When NaCl-type SrSe is calculated with LAK, the unit-cell edge length a is 6.326 angstrom. Experiment gives SrSe (Fm-3m) a = 6.23 Å (cF8).
When LiFePO4 (Pnma) is calculated with r²SCAN+U (remark: in its own antiferromagnetic order), the magnetic moment is 0.0 μB per atom. As measured, LiFePO4 (Pnma) has a saturation moment per atom of 0.6286 μB (orthorhombic olivine, single crystal, in a saturating field, 5 K, pulsed-field magnetization).
When Sb$_2$O$_5$ (No. 15) is calculated with vdW-DF2, the unit-cell edge length a is 13.152 angstrom, the lattice constant b is 4.983 angstrom, the c-axis length is 5.599 angstrom and the lattice angle β is 103.46 deg. Experiment gives it a = 12.65, b = 4.78, c = 5.42 Å (powder, X-ray diffraction, on the paper's own axes).
When BaMn$_2$P$_2$ (No. 139) is calculated with SCAN, the orientation-averaged shear modulus G is 37.3 GPa, the E (polycrystalline average) is 91.6 GPa, the Poisson's ratio (polycrystalline average) is 0.228, the C11 is 130 GPa, the C12 is 13.8 GPa and the C13 is 31.9 GPa.
When tolbachite (CuCl2) (C2/m) is calculated with SCAN, the m$_{spin}$(Cu) is 0.59 μ_B. Experiment gives it an ordered moment of 0.5 μB (for Cu, at 2 K, by neutron diffraction, on a powder).
We ran HSE06, corrected for spin-orbit coupling on L12 Mn3Ir (Pm-3m) and found that its ΔE$_f$ is -0.3 eV per atom.
When NaV$_2$O$_5$ (No. 59) is calculated with PBEsol, the high-frequency dielectric constant is 7.97. Experiment gives it an electronic permittivity of 7.7 (single crystal, along b, 300 K, oscillator fit to infrared reflectivity).
When CeNi2Al3 (P6/mmm) is calculated with B3LYP, the magnetic moment is 0.2 μB per atom.
When tetragonal KHF$_2$ is calculated with RPBE, the unit-cell edge length a is 5.941 angstrom and the c-axis length is 7.190 angstrom. As measured, it has a = 5.67, c = 6.81 Å (tetragonal).
We ran HSE06 on LuFe$_2$O$_4$ (No. 166) and found that its calculated band-gap energy is 1.3 eV. Experiment gives it a band gap of 0.5 eV (optical spectroscopy).
When B1 DyAs is calculated with vdW-DF2, the mean atomic volume is 26 Å³ per atom. As measured, it has a volume of 24.14 Å³/atom (diffraction).
When Mg7Si4O14(OH)2 (C2) is calculated with vdW-DF-cx, the ΔE$_f$ is -2.7 eV per atom.
We ran B3LYP on TeI4 (I41/amd) (remark: it relaxed far from the starting structure) and found that its ΔE$_f$ is -0.1 eV per atom. In the lab, TeI4 (phase not stated) shows a formation enthalpy of -45.18 kJ/mol, or -0.09365 eV/atom (298.15 K, vapour pressure).
When CrS (No. 15) is calculated with rev-vdW-DF2, the m$_{spin}$(Cr) is 2.35 μ_B. Experimentally, it has an ordered moment of 3.4 μB (for Cr, 77 K).
We ran PBE0 on catangasite (Ca$_3$Ga$_3$TaSi$_2$O$_{14}$) and found that its calculated E$_g$^dir is 6.74 eV.
When NiO (No. 225) is calculated with r²SCANh, the long-wavelength transverse optical (TO) phonon frequency is 395 cm-1. In the lab, it shows a zone-centre TO phonon of 400 cm⁻¹ (298 K, green NiO, infrared).
We ran r²SCAN+D3 on epsilon-CoSi and found that its bulk modulus B is 257 GPa. When it is measured, the bulk modulus is 207 GPa.
When γ-CuBr (No. 216) is calculated with r²SCAN+D3, the bulk modulus B is 53 GPa. In the lab, it shows a bulk modulus of 38.7 GPa.
We ran PBE on Sr(N$_3$)$_2$ (No. 70) and found that its mean atomic volume is 16 Å³ per atom.
When AlCl3 (C2/m) is calculated with r²SCAN+rVV10, the mean atomic volume is 22 Å³ per atom. In the lab, AlCl3 (C2/m) shows a volume of 22.09 Å³/atom (diffraction).
We ran r²SCAN0 on wurtzite ZnS (No. 186) and found that its unit-cell edge length a is 3.810 angstrom and its c-axis length is 6.242 angstrom. As measured, it has a = 3.82, c = 6.26 Å (wurtzite 2H, synthetic).
We ran PBEsol on monoclinic WO2 (P21/c) and found that its calculated band-gap energy is 0.0 eV.
We ran r2SCAN on rutile CrO$_2$ (No. 136) and found that its longitudinal sound speed is 9.23 km/s, its shear sound velocity is 5.02 km/s and its Θ$_D$ is 775 K.
We ran LDA on cubic perovskite CsSnCl$_3$ and found that its mean atomic volume is 32 Å³ per atom. In experiments on it, the volume is 33.35 Å³/atom (diffraction).